Within optB86b-vdW, NiBa (P6₃/mmc) (same cell size and shape as BaPt) is found to have a largest local spin magnetic moment μ_spin of 0.000 Bohr magnetons.
MgNiO2 (Pmmm) (-4.5% uniaxial strain along [001]) was studied in DD-RSH-CAM, where its largest local spin magnetic moment μ_spin equals 1.801 Bohr magnetons.
Within HSE, BeMn4Se2Te3 (Cm) (on the lattice of BeCd4Se2Te3) is found to have a largest local spin magnetic moment μ_spin of 4.702 Bohr magnetons.
manganese sulfide (I-4m2) was studied in HSE, where its largest local spin magnetic moment μ_spin equals 4.442 Bohr magnetons. In the lab, MnS (α, Fm-3m) shows an ordered moment of 5 μB (for Mn, low temperature, neutron diffraction).
Within AM05, InMnGaF6 (P312) (+3% biaxial strain in the (0001) plane, other dimensions held) is found to have a largest local spin magnetic moment μ_spin of 4.630 Bohr magnetons, an energy relative to the unstrained structure of 10.71 meV atom⁻¹ and a mean in-plane normal stress in the tension-positive convention of 3.215 GPa.
Sr2Au2NiO2Se2 (I4/mmm) was studied in AM05 (remark: doubtful), where its largest local spin magnetic moment μ_spin equals 0.294 Bohr magnetons.
Within LDA (VWN), NiScAs (F-43m) (same cell size and shape as ScPdAs) is found to have a largest local spin magnetic moment μ_spin of 0.000 Bohr magnetons.
RuLaBa₂O₆ (P-1) ((100) plane strained biaxially by +1%) was studied in HSE (remark: not the ground state), where its largest local spin magnetic moment μ_spin equals 1.892 Bohr magnetons, its energy relative to the unstrained structure equals 1.718 meV atom⁻¹ and its mean in-plane normal stress in the tension-positive convention equals 1.785 GPa. Experiment gives unstrained RuLaBa2O6 (P-1) an ordered moment of 1.96 μB (powder, for Ru, neutron diffraction).
chromium(III) fluoride (R-3c) was studied in r2SCAN+SOC, where its largest local spin magnetic moment μ_spin equals 2.847 Bohr magnetons and its largest magnitude of the atomic orbital moment μ_L equals 0.026 Bohr magnetons. In experiments on it, the ordered moment is 3 μB (for Cr, 4.2 K).
Within SCAN+rVV10, MoV₃Se₂Te₆ (P3m1) is found to have a largest local spin magnetic moment μ_spin of 1.348 Bohr magnetons.
Within r2SCAN+rVV10, CrAlS3 (Cmc21) is found to have a largest local spin magnetic moment μ_spin of 2.892 Bohr magnetons.
CoK₂F₂Br₂ (C2/m) ((001) plane strained biaxially by +1%) was studied in HSE, where its largest local spin magnetic moment μ_spin equals 2.632 Bohr magnetons, its energy relative to the unstrained structure equals 0.638 meV atom⁻¹ and its mean in-plane normal stress in the tension-positive convention equals 0.442 GPa.
Within GGA-PBEsol, nickel orthosilicate spinel ((111) plane strained biaxially by +1.5%) is found to have a largest local spin magnetic moment μ_spin of 1.580 Bohr magnetons, an energy relative to the unstrained structure of 4.252 meV atom⁻¹ and a mean in-plane normal stress in the tension-positive convention of 4.887 GPa. As measured, Ni2SiO4 (Pnma) has an ordered moment of 2.08 μB (for Ni, the larger of two sites' moments, at 2 K, by neutron diffraction, on a powder).
MoCrLa₂O₈ (C2) (under uniaxial strain of +2% in the [001] direction) was studied in r²SCAN, where its largest local spin magnetic moment μ_spin equals 1.611 Bohr magnetons.
MnTe (Cmc21) was studied in B3PW91, where its largest local spin magnetic moment μ_spin equals 4.361 Bohr magnetons. As measured, MnTe (NiAs type, P63/mmc) has an ordered moment of 5 μB (for Mn).
Within MGGAC, MoNiF₆ (R-3) is found to have a largest local spin magnetic moment μ_spin of 1.786 Bohr magnetons.
Within HSE12, RuFrCl₂F₄ (P-1) (remark: not the ground state) is found to have a largest local spin magnetic moment μ_spin of 1.888 Bohr magnetons.
VSc₃O₄Br₄ (Fmm2) (6 GPa) was studied in vdW-DF, where its largest local spin magnetic moment μ_spin equals 1.851 Bohr magnetons.
Sr2MnSO6 (Fm-3m) was studied in HSE (remark: not the ground state), where its largest local spin magnetic moment μ_spin equals 4.387 Bohr magnetons.
Within r2SCAN+D3(BJ), VB₂F₈ (C2/m) is found to have a largest local spin magnetic moment μ_spin of 2.453 Bohr magnetons.
Within r²SCAN, MoKCs₂Br₆ (Fm-3m) is found to have a largest local spin magnetic moment μ_spin of 2.395 Bohr magnetons.
CuFeC₅N₆O (I4mm) ((001) plane strained biaxially by +1.2%) was studied in r²SCAN, where its largest local spin magnetic moment μ_spin equals 0.740 Bohr magnetons, its energy relative to the unstrained structure equals 2.957 meV atom⁻¹ and its mean in-plane normal stress in the tension-positive convention equals 1.954 GPa.
BiOsBa₂O₆ (R-3) (1.5 GPa) was studied in mBEEF (remark: not the ground state), where its largest local spin magnetic moment μ_spin equals 2.097 Bohr magnetons.
Within HISS, FeLu₂KSe₆ (R-3) is found to have a largest local spin magnetic moment μ_spin of 3.596 Bohr magnetons.
WVO₅ (P4/n) was studied in HISS, where its largest local spin magnetic moment μ_spin equals 0.788 Bohr magnetons.
AlCoMn₂ (F-43m) (under uniaxial strain of -0.5% in the [001] direction) was studied in mBJ, where its largest local spin magnetic moment μ_spin equals 3.319 Bohr magnetons.
Mo₂CaO₄ (I4₁/amd) (under uniaxial strain of +2.4% in the [100] direction) was studied in GGA-PBEsol, where its largest local spin magnetic moment μ_spin equals 1.132 Bohr magnetons, its energy relative to the unstrained structure equals 6.532 meV atom⁻¹ and its uniaxial stress (+ tensile, − compressive) equals 7.642 GPa.
Within r²SCAN, ReCaBr₅Cl (P1) (remark: not the ground state) is found to have a largest local spin magnetic moment μ_spin of 2.074 Bohr magnetons.
wolframite-type nickel molybdate (P2/c) ((001) plane strained biaxially by -3%) was studied in PBEsol+U (remark: not the ground state), where its largest local spin magnetic moment μ_spin equals 1.748 Bohr magnetons. In the lab, unstrained NiMoO4 (C2/m) shows an ordered moment of 1.45 μB (for Ni, 1.5 K, neutron powder diffraction).
Within r²SCAN, zircon-type gadolinium arsenate is found to have a largest local spin magnetic moment μ_spin of 6.937 Bohr magnetons.
CrZnF₆ (R-3) (under uniaxial strain of +1.2% in the [0001] direction) was studied in HSE, where its largest local spin magnetic moment μ_spin equals 1.736 Bohr magnetons, its energy relative to the unstrained structure equals 0.366 meV atom⁻¹ and its uniaxial stress (+ tensile, − compressive) equals 0.769 GPa.
MnBi₂CuO₆ (C2/m) was studied in optB88-vdW (remark: not the ground state), where its largest local spin magnetic moment μ_spin equals 2.622 Bohr magnetons.